Calculated properties

When cubic barium zirconium platinum oxide Ba₂ZrPtO₆ in No. 225 is calculated with PBEsol, the long-wavelength refractive index (mean over directions) is 2.456 and the birefringence (extraordinary less ordinary index) is 0.000.
We ran r2SCAN on cubic intermetallic ZrAuAl in No. 216 and found that its mean electron effective mass is 0.40 electron masses.
We ran LDA on tetragonal intermetallic Mg₂ScSn in No. 123 and found that its bulk modulus is 65 GPa.
When monoclinic Mg₂Ge₂PBi₃ in No. 5 (sheared by +2.25% between the [001] and [010] axes) is calculated with AM05, the energy relative to the unstrained cell is 0.179 meV/atom and the shear stress is 0.159 GPa.
We ran r2SCAN on tetragonal intermetallic Ti₂PdAu₃ in No. 99 (at the lattice parameters of Zr₂PdAu₃) and found that its mean distance to the nearest neighbour is 2.835 Å and its mean distance from the Ti site to its 10 nearest neighbours is 2.895 Å.
We ran SG4 on Al5AsSb4 in R3m and found that its volume is 28 Å³ per atom.
When cubic zinc titanium fluoride ZnTiF₆ in No. 225 is calculated with MS1, the volume is 15 Å³ per atom.
When monoclinic GaSBr in No. 12 is calculated with r2SCAN+rVV10 (remark: doubtful), the mean electron effective mass is 0.48 electron masses.
We ran PET-OMat-S (machine-learned potential) on orthorhombic cobalt cadmium boride Co₃Cd₂B₂ in No. 65 and found that its bulk modulus is 128 GPa.
When TiNb2C2 in R-3m is calculated with BEEF-vdW, the density of states within about 0.2 eV of the Fermi level is 0.292 states/eV per atom.
As measured, LaNiSn (Pnma) has a band gap of 0 eV (a metal, no gap). When tetragonal intermetallic LaNiSn in No. 129 is calculated with vdW-DF3-opt2, the computed band gap is 0.0 eV.
When monoclinic Ag₂B₂TeS₂Se in No. 5 is calculated with PET-OMat-S (machine-learned potential), the volume is 19 Å³ per atom.